Simulation summary

MoZn<sub>7</sub> [Fm-3m, cubic] was studied in HSE06 hybrid DFT, where its calculated band gap equals 0.0 eV. Within HSE06 hybrid DFT, TiNiPd2 [P4/mmm] is found to have a calculated band gap of 0.0 eV. trigonal elemental selenium was studied in HSE06+D3, where its calculated band gap equals 2.1 eV. As measured, Se (P3121) has a band gap of 1.8 eV (0 K). Within HSE06 hybrid DFT, MoP [P-6m2] (+1.5% shear strain between [11-20] and [1-100]) is found to have a calculated band gap of 0.0 eV. As measured, unstrained MoP (P-6m2) has a band gap of 0 eV (a metal, no gap). ScIn2AlN4 [Cmmm] (-3% uniaxial strain along [001], other dimensions held) was studied in DFT-LDA, where its calculated band gap equals 1.0 eV. hexagonal molybdenum(IV) telluride (+2% strain along [0001], no Poisson relaxation) was studied in r2SCAN+rVV10, where its calculated band gap equals 1.0 eV. As measured, unstrained MoTe2 (2H, P63/mmc) has a band gap of 1.0 eV (bulk, indirect). SrCaAg2Ga2 [P-3m1] was studied in HSE12s+SOC, where its calculated band gap equals 0.0 eV. CaCuSb [P6<sub>3</sub>/mmc, hexagonal] (in the unit cell of CaCuAs) was studied in AM05, where its calculated band gap equals 0.0 eV.